First-principles data

crystal, symmetry, system, method, remark, result, experimental value
Ca2B2SiO7, P-421m, -1% uniaxial strain parallel to [100], DFT-r2SCAN, -, volume 10.1 Å^3/atom, unstrained Ca2B2SiO7 (P-421m): volume 10.19 Å³/atom (diffraction)
MnGe4S5, I4, ferromagnetic order, optB88-vdW, -, total magnetic moment per atom 0.50 μ_B/atom, -
GaBN2, P3m1, (0001)-plane biaxial strain: -1%, SCAN, -, volume 8.7 Å^3/atom, -
Na2Li2CaBi2, R-3m, -, vdW-DF-C09, -, volume 26.2 Å^3/atom, -
YbPt, Pm-3m, "+2.4% biaxial strain in (111), no Poisson relaxation", DFT-HSE06, -, density of states within about 0.2 eV of the Fermi energy 0.408 states/eV per atom; ⟨vF⟩ 1.985 10⁵ m/s; strain energy per atom 13.37 meV atom⁻¹; mean in-plane normal stress in the tension-positive convention 3.848 GPa, -
ZrPtS4, P2/m, +0.5% uniaxial strain parallel to [001], rVV10, -, strain energy per atom 0.131 meV atom⁻¹; uniaxial tensile stress (negative in compression) 0.403 GPa, -
BeHg4Se5, I-4, -, SOGGA, -, volume 25.6 Å^3/atom, -
Zr2TiCo3Cu6, Fmmm, (001)-plane biaxial strain: -0.8%, EAM (force field), doubtful: it relaxed to a cell whose proportions differ from the given one's by over 8%, volume 13.2 Å^3/atom, -
high-pressure clinoenstatite (magnesium metasilicate), -, -, B3PW91, -, calculated band-gap energy 6.93 eV, "MgSiO3 (enstatite, Pbca): band gap 8.8 eV (300 K, normal-incidence specular reflectance)"
Ca3MgW4O16, C2, -, DFT-PBEsol, -, volume 12.4 Å^3/atom, -
TiTaRe4, F-43m, -, SevenNet-0 (machine-learned potential), -, volume 16.5 Å^3/atom, -
SnS2, Fd-3m, at 2 GPa, DFT-r2SCAN, -, volume 22.7 Å^3/atom, -
Sn5SSe3Te, R3m, -, DFT-r2SCAN, -, volume 28.2 Å^3/atom, -
WZnO2, R-3m, -, DFT-r2SCAN, -, enthalpy of formation -1.25 eV/atom, -
La5Lu3Sb8, R-3m, -, DFT-PBEsol, -, volume 31.1 Å^3/atom, -
CuAlO2, I-42d, -, MACE-MPA-0 (machine-learned potential), -, lowest ω_opt(Γ) (< 0 if imaginary) 51.98 1/cm, -